DFT results

DFT-PBEsol predicts that wolframite-type ScNbO4 (+2% biaxial strain in the (001) plane) has a volume of 12 Å³ per atom. r2SCAN+SOC gives Pt2 Si2 Zn1 (space group C2/m) a volume of 16 Å³ per atom. DFT-r2SCAN gives Co1 Fe2 Ge1 (space group P4/mmm) (-1% biaxial strain in the (100) plane) a volume of 12 Å³ per atom. MACE-MPA-0 (machine-learned potential) gives C2 Ge1 Si7 (space group R3m) a volume of 17 Å³ per atom. DFT-PBEsol predicts that HfMoSi2C4 (space group P3m1) has a volume of 12 Å³ per atom. WC predicts that Cd1 Mg3 S3 Se1 (space group Pmm2) has a volume of 24 Å³ per atom. r2SCAN+D3(BJ) gives Hf2Zr2S3Se5 (space group P3m1) a volume of 24 Å³ per atom. DFT-r2SCAN gives Mg3 Se5 Zn2 (space group I-4m2) (+2% uniaxial strain along [110]) a volume of 25 Å³ per atom. GFN1-xTB (tight binding) predicts that B3 Ga1 P4 (space group P3m1) has a volume of 14 Å³ per atom. optB88-vdW gives Ba4 Ge1 Pb2 Si1 Zn4 (space group Imm2) a volume of 32 Å³ per atom. HISS gives As2 Ga2 In3 P3 (space group Imm2) (-1% biaxial strain in the (001) plane) a volume of 24 Å³ per atom. DFT-PBEsol gives Ag2 Hg1 Pb1 Se2 Te2 (space group Fmm2) a volume of 31 Å³ per atom. MS-PBEl gives B19 MoRh (space group Pmma) a volume of 14 Å³ per atom. DFT-r2SCAN predicts that Ni3AgAu2In6 (space group R-3) (+1.5% biaxial strain in the (0001) plane) has a volume of 20 Å³ per atom. DFT-r2SCAN gives Cu1 Rh1 Zn2 (space group P4mm) a volume of 13 Å³ per atom. DFT-PBEsol gives Au1 Pt2 Zn3 (space group P4/mmm) (at 3 GPa) a volume of 14 Å³ per atom. DFT-PBEsol gives Al5 Pt4 Rh1 (space group P4/mmm) a volume of 14 Å³ per atom. DFT-HSE06 predicts that Ag2 Ge1 Hg1 Se3 Te1 (space group Cm) (at 2 GPa) has a volume of 27 Å³ per atom. PET-OMat-S (machine-learned potential) gives Co1 Cu2 S4 Si1 (space group Pc) (remark: not the ground state) a volume of 18 Å³ per atom. In the lab, Co1 Cu2 S4 Si1 (I-42m) shows a volume of 17.87 Å³/atom (diffraction). r2SCAN+rVV10 gives Nb2 Pd1 Se6 (space group C2/m) a volume of 22 Å³ per atom. DFT-HSE06 predicts that O4 Sc1 Y1 (space group Cm) (at 9 GPa) has a volume of 11 Å³ per atom. DFT-r2SCAN gives La1 Li1 Na1 Te4 Y1 (space group P2/m) a volume of 32 Å³ per atom. SevenNet-l3i5 (machine-learned potential) predicts that C5 Si3 Ti1 W1 (space group P3m1) (-0.8% uniaxial strain along [11-20]) has a volume of 11 Å³ per atom. HISS gives AlB2-type HfB2 (space group P6/mmm) a volume of 10 Å³ per atom. When it is measured, the volume is 9.90 Å³/atom (diffraction). MS1 gives Al2 Rh1 Ru1 (space group Fm-3m) a volume of 13 Å³ per atom. HSEsol predicts that Au4 Mn1 (space group C2/m) (remark: not the ground state) has a volume of 17 Å³ per atom. DFT-PBEsol predicts that Al1 As3 Ga4 N2 (space group C2) (at 12 GPa) has a volume of 16 Å³ per atom. BLYP gives Mg3 O4 Zn1 (space group P3m1) (-2% uniaxial strain along [0001]) a volume of 12 Å³ per atom. DFT-PBEsol gives As1 Ga5 P1 Sb3 (space group R3m) a volume of 26 Å³ per atom. DFT-PBEsol predicts that Cd4 Mg1 Se2 Te3 (space group R3m) (at 4 GPa) has a volume of 29 Å³ per atom. DFT-r2SCAN gives Nb1 Si2 (space group Cmcm) a volume of 15 Å³ per atom. Measurements on Nb1 Si2 (P6222) find a volume of 14.60 Å³/atom (diffraction). PET-OMAD-S (machine-learned potential) predicts that Cs2 S3 Si1 (space group C2/m) (-0.75% uniaxial strain along [010]) has a volume of 32 Å³ per atom.